Computed values

Calculations on tetragonal LuLiCl<sub>4</sub> [I4<sub>1</sub>/a] ((100) biaxial strain, ε = -1.2%) with DFT-PBEsol yield a volume of 20.8 Å3/atom.
Calculations on tetragonal BeMg<sub>3</sub>N<sub>2</sub>O [P4/mmm] with MACE-MPA-0 (machine-learned potential) yield a B<sub>0</sub> of 149 GPa.
Calculations on monoclinic Hg<sub>6</sub>S<sub>4</sub>SeTe [Cm] with DFT-r2SCAN yield a calculated bandgap of 0.00 eV.
With rMS-RPBEl, we obtain for monoclinic Cr<sub>2</sub>PdTe<sub>4</sub> [C2/m] (remark: not the ground state; doubtful: it includes the strain energy of another functional's geometry) an E<sub>f</sub> of -0.32 eV atom⁻¹.
Calculations on monoclinic C<sub>5</sub>H<sub>5</sub>FIN [P2<sub>1</sub>/m] with PET-MAD-S 1.6+D3(BJ) (machine-learned potential) (remark: doubtful: it relaxed to a cell whose proportions differ from the given one's by over 8%; without LO-TO splitting) yield a highest-frequency Γ mode without LO–TO splitting of 3232 cm-1.
Calculations on tetragonal Rh<sub>6</sub>MnTa [P4/mmm] with MACE-MPA-0 (machine-learned potential) yield a volume of 14.6 Å3/atom.
Calculations on tetragonal CoRuTiHf [P4mm] with PET-OMat-S (machine-learned potential) yield an E<sub>f</sub> of -0.55 eV atom⁻¹.
With DFT-HSE06, we obtain for rhombohedral Na<sub>5</sub>H<sub>4</sub>F [R-3m] ((0001) biaxial strain, ε = -1%) a volume of 13.3 Å3/atom.
With HLE17, we obtain for alpha-quartz SiO2 [P3221] (+1.2% shear strain between [11-20] and [0001]) a median energy of optical transitions of 14.82 eV.
Calculations on monoclinic AlBPSb [Pm] ((001) biaxial strain, ε = -2%) with DFT-PBEsol yield an energy relative to the unstrained structure of 4.989 meV atom⁻¹ and an average in-plane stress (tensile positive) of -2.098 GPa.
With DFT-r2SCAN, we obtain for orthorhombic Au<sub>3</sub>AgNi<sub>2</sub>Cr<sub>2</sub> [Fmmm] a density of electronic states g(E) within roughly 0.2 eV on either side of the Fermi level of 0.688 states/eV per atom, a spin polarisation in the vicinity of the Fermi level of 50.81 %, a G<sub>VRH</sub> of 45.74 GPa, an aggregate Young's modulus Y (VRH) of 124.1 GPa, a highest spin moment of any atom of 3.736 μB and a ν<sub>H</sub> of 0.357.
Calculations on orthorhombic NiGd<sub>2</sub>BaO<sub>5</sub> [Immm] with DFT-r2SCAN yield a magnetization M of 1.78 μB/atom.
With DFT-r2SCAN, we obtain for orthorhombic FeWV<sub>6</sub> [Amm2] a lattice parameter a of 4.216 Å, a lattice parameter b of 5.969 Å, a c of 8.315 Å, a ρ of 8.653 g/cm3, a mean NN distance of 2.540 Å and a shortest center-to-vertex distance in the V coordination polyhedron of 2.526 Å.
With DFT-r2SCAN, we obtain for monoclinic Ca<sub>2</sub>P<sub>2</sub>O<sub>7</sub> [C2/m] a mean distance between the Ca site and its first-shell neighbors of 2.344 Å.
Calculations on Cu2B2SSe3 [Pc] with DFT-HSE06 yield a ρ of 5.355 g/cm3, a mean NN distance of 2.088 Å, a lattice parameter a of 6.026 Å, a lattice parameter b of 7.431 Å, a c of 5.945 Å and a conventional unit cell angle β of 103.3 deg.
Calculations on HgMg2Zn2STe4 [P1] with DFT-r2SCAN yield a volume of 29.5 Å3/atom.
Calculations on monoclinic Sc<sub>3</sub>Lu<sub>3</sub>P<sub>2</sub>As<sub>3</sub>Sb [Cm] with rev-vdW-DF2 yield a density of electronic states g(E) within roughly 0.4 eV on either side of the Fermi level of 0.150 states/eV per atom.
Calculations on tetragonal MnCu<sub>4</sub>Te<sub>4</sub> [I-42m] with SevenNet-0 (machine-learned potential) yield a B<sub>0</sub> of 51 GPa.
Calculations on Hf3TaSiGe [C2] with DFT-PBEsol yield a volume of 17.8 Å3/atom.
Calculations on C14H12N2O4 [P-1] (-1.6% biaxial strain in the (001) plane) with r2SCAN+rVV10 yield an energy relative to the unstrained structure of 0.223 meV atom⁻¹ and an average in-plane stress (tensile positive) of -0.152 GPa.
Calculations on monoclinic Cu<sub>2</sub>Ag<sub>8</sub>Mn [C2/m] with PET-OMat-S (machine-learned potential) yield a volume of 16.5 Å3/atom.
Calculations on hexagonal LaSeF [P6<sub>3</sub>/mmc] ((0001) biaxial strain, ε = +2%) with DFT-PBEsol yield a lattice parameter a of 4.260 Å, a c of 7.988 Å, a ρ of 6.267 g/cm3, a mean NN distance of 2.696 Å, a shortest center-to-vertex distance in the La coordination polyhedron of 2.459 Å and a first-shell La bond distance (max.) of 2.459 Å. In the lab, unstrained LaSeF (P63/mmc) shows a = 4.217, c = 8.188 Å.
With DFT-PBEsol, we obtain for cubic VSrF<sub>6</sub> [Fm-3m] a lowest zone-center optical phonon frequency (negative if imaginary) of 13.99 cm-1.
With PET-MAD-S 1.6 (machine-learned potential), we obtain for tetragonal SnCdPb<sub>2</sub>S<sub>4</sub> [P4mm] a volume of 24.9 Å3/atom.
Calculations on tetragonal Mn<sub>3</sub>Co [P4/nmm] with DFT-PBEsol (remark: doubtful) yield a magnetization M of 0.02 μB/atom.
With SevenNet-0 (machine-learned potential), we obtain for hexagonal Ni<sub>3</sub>Co<sub>2</sub>Hf<sub>3</sub> [P-62m] (remark: doubtful: it relaxed to a cell whose proportions differ from the given one's by over 8%) an elastic stiffness coefficient c<sub>44</sub> of 41.65 GPa, a ν<sub>H</sub> of 0.414, a longitudinal sound velocity v<sub>l</sub> (polycrystalline) of 4.202 km s⁻¹, a v<sub>t</sub> (polycrystal) of 1.606 km s⁻¹ and a Debye temperature derived from elastic moduli of 220.8 K.
With HISS, we obtain for tetragonal Sn<sub>2</sub>SO<sub>5</sub> [P-42<sub>1</sub>c] a calculated bandgap of 5.04 eV.
With DFT-PBEsol, we obtain for trigonal Pb<sub>2</sub>ScLiO<sub>6</sub> [P-31m] (remark: doubtful) a harmonic average of the effective mass of holes over crystal directions of 1.346 m0.
With DFT-HSE06, we obtain for orthorhombic ScGaO<sub>3</sub> [Cmcm] a calculated direct gap E<sub>g</sub>,dir of 5.320 eV.
With PET-OMat-S (machine-learned potential), we obtain for trigonal Cu<sub>7</sub>Si<sub>2</sub> [P-3m1] a volume of 12.0 Å3/atom.
With DFT-r2SCAN, we obtain for chalcopyrite AlAgSe<sub>2</sub> ((001) biaxial strain, ε = -1%) a volume of 24.4 Å3/atom. Experimentally, unstrained AlAgSe2 (I-42d) has a volume of 23.83 Å³/atom (diffraction).
Calculations on RuZn7 [Fm-3m] with PET-OMat-S (machine-learned potential) yield a lowest zone-center optical phonon frequency (negative if imaginary) of 85.84 cm-1.